According to revPBE, L21-AlTiNi2 has a ΔE_f of -0.61 eV per atom. According to HSE06+D3, rhombohedral KAl3S2O14H6 (#166) has a ΔE_f of -1.98 eV per atom. In experiments on it, the formation enthalpy is -5170 kJ/mol (alunite, 298 K). At the LDA level, rock-salt LaSe (Fm-3m) shows a ΔE_f of -2.05 eV per atom. Experimentally, it has a formation enthalpy of -398.5 kJ/mol, or -2.065 eV/atom (298.15 K, derived from measured atomisation enthalpy, Knudsen effusion mass spectrometry). According to r2SCAN+D3, monoclinic TiS3 (#11) (remark: the highest polar mode's) has a long-wavelength transverse optical (TO) phonon frequency of 568 1/cm. At the BLYP level, alpha-quartz-type GaAsO4 (#152) shows a ΔE_f of -1.46 eV per atom. When it is measured, the formation enthalpy is -240.6 kcal/mol (298 K). According to DD-r2SCANH with spin-orbit coupling, monoclinic Ba2B6O13H4 (#4) (single point on the r2SCAN geometry) has a calculated electronic band gap of 9.37 eV. According to r2SCAN+D4, Heusler Ni2MnSn (Fm-3m) has a lattice parameter a of 6.002 angstrom. In experiments on it, a = 6.052 Å. According to BLYP, α-CdSO4 (#31) has a ΔE_f of -1.26 eV per atom. In the lab, it shows a formation enthalpy of -933.2 kJ/mol (powder, standard thermochemical table). According to RPBE, α-Sm (R-3m) has a cell volume per atom of 35.5 Å^3/atom. Experiment gives it a volume of 33.12 Å³/atom (diffraction). At the LAK level, tetragonal Ta5Ge3 (#140) shows a lattice parameter a of 6.688 angstrom and a c-axis lattice parameter of 12.155 angstrom. Experiment gives it a = 6.6, c = 12.01 Å (α, tetragonal). According to BLYP, YTe3 (Cmcm) (remark: it relaxed far from the starting structure) has a lattice parameter a of 4.444 angstrom, a cell parameter along the b axis of 39.101 angstrom and a c-axis lattice parameter of 4.439 angstrom. At the r2SCANh level, cubic Rh2Gd (#227) shows a cell volume per atom of 17.6 Å^3/atom. At the vdW-DF3-opt2 level, orthorhombic In2Eu3P4 (#58) shows a spin magnetic moment μ_S on the europium atom of 6.71 μB. According to r2SCAN+rVV10, LuCoC2 (Amm2) has a lattice parameter a of 3.413 angstrom, a cell parameter along the b axis of 4.436 angstrom and a c-axis lattice parameter of 5.900 angstrom. Experimentally, it has a = 3.423, b = 4.489, c = 5.992 Å (orthorhombic CeNiC2-type, 298 K, Amm2 setting, single crystal XRD, on the paper's own axes). According to optB88-vdW, orthorhombic PdTi martensite has a lattice parameter a of 4.587 angstrom, a cell parameter along the b axis of 2.785 angstrom and a c-axis lattice parameter of 4.886 angstrom. In the lab, it shows a = 4.55 Å (powder, X-ray diffraction, on the paper's own axes). At the r2SCANh level, monoclinic Ca4LaO10B3 (#8) shows a rigidity modulus μ of the isotropic aggregate of 42.3 GPa, an E (polycrystalline average) of 112 GPa, a ν_iso of 0.321, an elastic stiffness coefficient c11 of 162 GPa, an elastic stiffness coefficient c12 of 69.8 GPa and an elastic stiffness coefficient c13 of 84.8 GPa. At the vdW-DF2 level, Hf2SnC MAX phase (P63/mmc) shows an incompressibility of 119 GPa. In experiments on it, the bulk modulus is 169 GPa (MAX phase). At the r2SCAN+rVV10 level, monoclinic KSb (#14) shows a ΔE_f of -0.57 eV per atom. Experimentally, it has a formation enthalpy of -83 kJ/mol (298 K, thermochemical tables). According to BEEF-vdW, antifluorite Be2B (#225) has an incompressibility of 152 GPa. Experiment gives it a bulk modulus of 152 GPa (ceramic, contains BeO and BeB2 impurities, some porosity). According to BLYP, hexagonal MgB2 has a longitudinal sound speed c_l of 10.5 km s⁻¹, a S-wave velocity V_S of 6.46 km s⁻¹ and a characteristic Debye temperature Θ of 958 K. As measured, it has a Debye temperature of 1050 K (fitted between 20 and 50 K, from the heat capacity's T³ term, on a powder). According to HISS, tetragonal WPbO4 (single point on the r2SCAN geometry) has a calculated electronic band gap of 4.95 eV. As measured, it has an optical gap of 4.3 eV (exciton peak from polarized reflectivity). According to r2SCAN+U with independent particles and r2SCAN+U's gap, at long wavelengths, cubic Fe5Y3O12 (#230) (r2SCAN+U relaxed structure) has an index of refraction of 2.20 and a double refraction of 0.000. As measured, it has a refractive index of 2.22 (single crystal, at 1153 nm). According to HSEsol, arcanite (K2SO4) (remark: the highest polar mode's) has a long-wavelength transverse optical (TO) phonon frequency of 1206 1/cm. At the vdW-DF-cx level, K2Zn(CN)4 (Fd-3m) shows a cell volume per atom of 22.5 Å^3/atom. In experiments on it, the volume is 22.41 Å³/atom (diffraction). At the r2SCAN0 level, layered Cs3Sb2I9 shows a cell volume per atom of 47.1 Å^3/atom. In the lab, it shows a volume of 45.73 Å³/atom (diffraction). At the DD-r2SCANH with spin-orbit coupling level, tetragonal Ru2Ge3 (single point on the r2SCAN geometry) shows a calculated smallest direct band-gap energy E_g,dir of 0.63 eV. Experimentally, it has a band gap of 0.34 eV (high-temperature, thermal gap). According to vdW-DF-cx, orthorhombic Cu2Cs3I5 (#62) has a ΔE_f of -1.03 eV per atom. At the rev-vdW-DF2 level, rutile FeF2 (#136) shows a rigidity modulus μ of the isotropic aggregate of 31.4 GPa, an E (polycrystalline average) of 85.5 GPa, a ν_iso of 0.360, an elastic stiffness coefficient c11 of 115 GPa, an elastic stiffness coefficient c12 of 92.5 GPa and an elastic stiffness coefficient c13 of 85.6 GPa. Measurements on it find a C11 of 121.1 GPa (298 K), a C12 of 98.72 GPa (1.5 K) and a C13 of 93.04 GPa (1.5 K). At the AM05 level, orthorhombic CdEuGeSe4 (#40) (remark: in its own antiferromagnetic order) shows a net magnetic moment μ of 0.00 μB/atom. At the RPBE level, B2 TiCo (Pm-3m) shows a net magnetic moment μ of 0.45 μB/atom. According to HSE06, AlB2-type YB2 (P6/mmm) has a ΔE_f of -0.61 eV per atom. According to revPBE, tetragonal Hg2Pt (#123) has a ΔE_f of 0.06 eV per atom. As measured, Hg2Pt (P4/mmm) has a formation enthalpy of -44.4 kJ/mol (quoted).